{"formula": "orthorhombic GaN3Sc2", "sg": "Amm2, orthorhombic", "case": "cell parameters taken from GaAl2N3", "xc": "GGA-PBEsol", "hole conductivity effective mass (directional harmonic mean) [m_e]": 0.414}
{"formula": "rhombohedral LaNa3Se3", "sg": "R-3, rhombohedral", "xc": "PET-OMAD-S (machine-learned potential)", "remark": "without LO-TO splitting", "highest optical phonon frequency at Γ [cm⁻¹]": 204}
{"formula": "Fe3Co2PdNi6", "sg": "Pm", "xc": "EAM (force field)", "lowest ω_opt(Γ) (< 0 if imaginary) [cm⁻¹]": 65.78}
{"formula": "beta-Al2TiO5", "sg": "Cmcm", "case": "-1% uniaxial strain along [001]", "xc": "rigid-ion Morse (force field)", "remark": "doubtful: it relaxed to a cell whose proportions differ from the given one's by over 8%", "strain energy per atom [meV atom⁻¹]": 0.551, "σ_uniaxial (tensile > 0) [GPa]": -1.779}
{"formula": "monoclinic S6VW2", "sg": "Cm, monoclinic", "xc": "r²SCAN+D3(BJ)", "remark": "doubtful: the average over energy may be far from the value at the Fermi level itself, and can even change the other way", "density of states N(E) averaged over approximately EF ± 0.2 eV [states/eV per atom]": 0.344}
{"formula": "hexagonal FeO", "sg": "P63/mmc, hexagonal", "case": "moments aligned ↑↑↓", "xc": "HSE12", "remark": "doubtful: the cells may be in different spin or electronic states, so their differences needn't come from the stated change", "largest single-site spin moment (m_max) [μB]": 3.646, "measured": "FeO (Fm-3m): ordered moment 4.03 μB (for Fe, for the composition Fe₀.₉₉O, at 8 K, by neutron diffraction, on a powder)"}
{"formula": "Sc2CF2", "sg": "R-3m", "xc": "rev-vdW-DF2", "atomic volume [Å³ per atom]": 13}
{"formula": "hexagonal Ni7Ti", "sg": "P-6m2, hexagonal", "xc": "MS-B86bl", "net spin moment [μB/atom]": 0.3}
{"formula": "Hf5Fe4Au", "sg": "P4/mmm", "xc": "MACE-MPA-0 (machine-learned potential)", "polycrystalline shear modulus in the Voigt-Reuss-Hill approximation [GPa]": 58.84, "Hill-averaged Young's modulus [GPa]": 154.7, "C11 [GPa]": 242.8, "C12 [GPa]": 70.81, "C13 [GPa]": 102.1, "C33 [GPa]": 215.6}
{"formula": "Co2Cu5Ni5", "sg": "C2/m", "xc": "r²SCAN", "net spin moment [μB/atom]": 0.5}
{"formula": "ZrGe5N8", "sg": "I-4", "xc": "LDA", "calculated band gap [eV]": 1.4}
{"formula": "hexagonal ordered InTe0.5Se0.5", "sg": "P63mc, hexagonal", "xc": "PET-MAD-S 1.6+D3(BJ) (machine-learned potential)", "heat of formation [eV/atom]": -0.5}
{"formula": "orthorhombic RhSn2", "sg": "Cmce, orthorhombic", "case": "uniaxial strain ε = +2% along [100]", "xc": "HSE12", "remark": "doubtful: the average over energy may be far from the value at the Fermi level itself, and can even change the other way", "density of states N(E) averaged over approximately EF ± 0.4 eV [states/eV per atom]": 0.263}
{"formula": "Ba2ZrSnO6", "sg": "P4/mmm", "xc": "GGA-PBEsol", "atomic volume [Å³ per atom]": 14}
{"formula": "infinite-layer CuO2Sr", "sg": "P4/mmm, tetragonal", "xc": "v2-sregTM", "density of states N(E) averaged over approximately EF ± 0.2 eV [states/eV per atom]": 0.180, "⟨vF⟩ [10⁵ m/s]": 6.701}
{"formula": "hexagonal Sn3Ti5", "sg": "P63/mcm, hexagonal", "xc": "WC", "density of states N(E) averaged over approximately EF ± 0.4 eV [states/eV per atom]": 0.965}
{"formula": "tetragonal Al2CdZr", "sg": "P4/mmm, tetragonal", "xc": "HSEsol+SOC", "calculated band gap [eV]": 0.0}
{"formula": "alpha-PbO2-type GeO2", "case": "(010) in-plane biaxial strain of -3%", "xc": "GLLB-SC", "calculated band gap [eV]": 4.5, "measured": "unstrained GeO2 (rutile, P42/mnm): band gap 4.68 eV (10 K, optical absorption)"}
{"formula": "orthorhombic AlCuNi", "sg": "Imma, orthorhombic", "case": "pressure: 4.5 GPa", "xc": "rVV10", "density of states N(E) averaged over approximately EF ± 0.2 eV [states/eV per atom]": 0.509}
{"formula": "triclinic C16H48Ge4In2P2", "sg": "P-1, triclinic", "xc": "r²SCAN+D3(BJ)", "calculated band gap [eV]": 4.1}
{"formula": "tetragonal CoPd3", "sg": "P4/nmm, tetragonal", "case": "cell parameters taken from CoNi3", "xc": "PBEsol+SOC", "net spin moment [μB/atom]": 0.4, "measured": "unstrained CoPd3 (phase not stated): saturation moment per atom 0.84 μB"}
{"formula": "monoclinic Ag2Ba2SSe4Zr", "sg": "Cm, monoclinic", "xc": "PET-OMAD-S (machine-learned potential)", "heat of formation [eV/atom]": -1.3}
{"formula": "tetragonal AlMn", "sg": "P4/mmm, tetragonal", "case": "uniaxial strain ε = -1.5% along [110]", "xc": "BLYP", "density of states N(E) averaged over approximately EF ± 0.2 eV [states/eV per atom]": 0.532, "⟨vF⟩ [10⁵ m/s]": 4.794, "spin polarization near EF [%]": -37.58, "largest single-site spin moment (m_max) [μB]": 2.206, "measured": "unstrained AlMn (τ, P4/mmm): ordered moment 1.94 μB (for Mn)"}
{"formula": "hexagonal C2Mn4PSe", "sg": "P-6m2, hexagonal", "xc": "vdW-DF-cx", "net spin moment [μB/atom]": 1.0}